Crystal & Symmetry & System & lab value & Method & Remark & Result \\
\hline
Ga3AlP2Sb2 & Cmm2 & +4.5% uniaxial strain along [001] & - & B3LYP & - & V/N 26 Å3/atom \\
TaTe$_{4}$ & P4/mcc & -0.8% strain applied along the [001] axis & unstrained TaTe4 (P4cc): volume 28.89 Å³/atom (diffraction) & PET-OMAD-S (machine-learned potential) & - & V/N 29 Å3/atom \\
Mg2Zn4Se4STe & P1 & - & - & DFT-r2SCAN & - & density 4.478 g cm⁻³; mean nearest-neighbour distance 2.445 angstrom; a 6.671 angstrom; cell length b 7.089 angstrom; unit-cell parameter c 7.104 angstrom; avg. distance from S to its 4 NNs 2.401 angstrom \\
Cs$_{2}$K$_{2}$Mg$_{4}$SbP$_{3}$ & I4mm & in the unit cell of Cs$_{2}$K$_{2}$Mg$_{4}$SbAs$_{3}$ & - & DFT-r2SCAN & - & theoretical energy gap 1.6 eV \\
Pb2CGe & P63mc & - & - & LDA+SOC & - & theoretical energy gap 0.0 eV \\
laitakarite (Bi$_{4}$Se$_{3}$) & - & -4.5% strain applied along the [1$\bar{1}$00] axis & - & MACE-MPA-0+D3(BJ) (machine-learned potential) & without LO-TO splitting & highest Γ-point phonon frequency 162 cm-1 \\
ordered SnSe$_{0.5}$S$_{1.5}$ & R$\bar{3}$m & (0001) in-plane biaxial strain of -1.2% & - & DFT-HSE06 & - & theoretical direct band gap 1.598 eV \\
Pd$_{4}$Au & Immm & - & - & DFT-HSE06 & without LO-TO splitting & highest Γ-point phonon frequency 205 cm-1 \\
EuAgBi & P6$_{3}$mc & - & - & DFT-PBEsol & - & net spin moment 2.3 μ_B/atom \\
In$_{4}$NP$_{3}$ & Pmm2 & - & - & GFN1-xTB (tight binding) & - & V/N 24 Å3/atom \\
Ba$_{3}$Sb$_{2}$O$_{8}$ & R$\bar{3}$m & +2.4% equibiaxial strain in (0001), other strain components zero & - & DSH & - & theoretical energy gap 6.4 eV \\
Cs$_{3}$AuBr$_{2}$ & I4/mmm & in the unit cell of Cs$_{3}$AuI$_{2}$ & - & PET-MAD-S 1.6+D3(BJ) (machine-learned potential) & without LO-TO splitting & highest Γ-point phonon frequency 68 cm-1 \\
Cu2HgGeS2Te2 & C2 & -1% biaxial strain in the (010) plane & - & DFT-r2SCAN & - & longest Te bond length in the first coordination shell 2.796 angstrom; out-of-plane strain normal to (010) 1.233 % \\
MgHg$_{3}$S$_{3}$Te & Pmn2$_{1}$ & - & - & DFT-r2SCAN & without LO-TO splitting & highest Γ-point phonon frequency 339 cm-1 \\
Be2Si2Bi3Sb & C2 & - & - & DFT (LDA) & - & formation enthalpy 0.2 eV per atom \\
Ta4W4CuRu & Cmmm & - & - & DFT-PBEsol & - & formation enthalpy 0.0 eV per atom \\
Hg$_{2}$Zn$_{2}$S$_{3}$Te & P3m1 & - & - & PET-OMAD-S (machine-learned potential) & - & lowest optical-branch frequency at the BZ center (negative for an imaginary mode) 20.34 cm-1 \\
B2 AuMg & Pm$\bar{3}$m & (001) in-plane biaxial strain of +0.75% & - & WC & - & theoretical energy gap 0.0 eV \\
CaWO4 & I41/a & at 3 GPa & - & DFT-HSE06 & - & lowest optical-branch frequency at the BZ center (negative for an imaginary mode) 83.25 cm-1 \\
Pd3Ag & Pm-3m & -1.5% biaxial strain in the (001) plane & - & DFT-HSE06 & without LO-TO splitting & highest Γ-point phonon frequency 215 cm-1 \\
10H-SiC & P3m1 & (10$\bar{1}$0) in-plane biaxial strain of -0.5% & unstrained SiC (3C, F-43m): smallest direct gap 6.0 eV (298 K) & DFT-HSE06 & - & theoretical direct band gap 4.106 eV \\
Li$_{2}$NaZnF$_{6}$ & I4/m & - & - & DFT-HSE06 & without LO-TO splitting & highest Γ-point phonon frequency 680 cm-1 \\
Rh$_{6}$CuNiAl$_{4}$ & I4/mmm & (100) in-plane biaxial strain of -2.25% & - & PET-OMat-S (machine-learned potential) & - & lowest optical-branch frequency at the BZ center (negative for an imaginary mode) 58.48 cm-1 \\
CuNbO$_{3}$ & C2/m & (001) in-plane biaxial strain of +2.4% & - & DFT-r2SCAN & without LO-TO splitting & highest Γ-point phonon frequency 891 cm-1 \\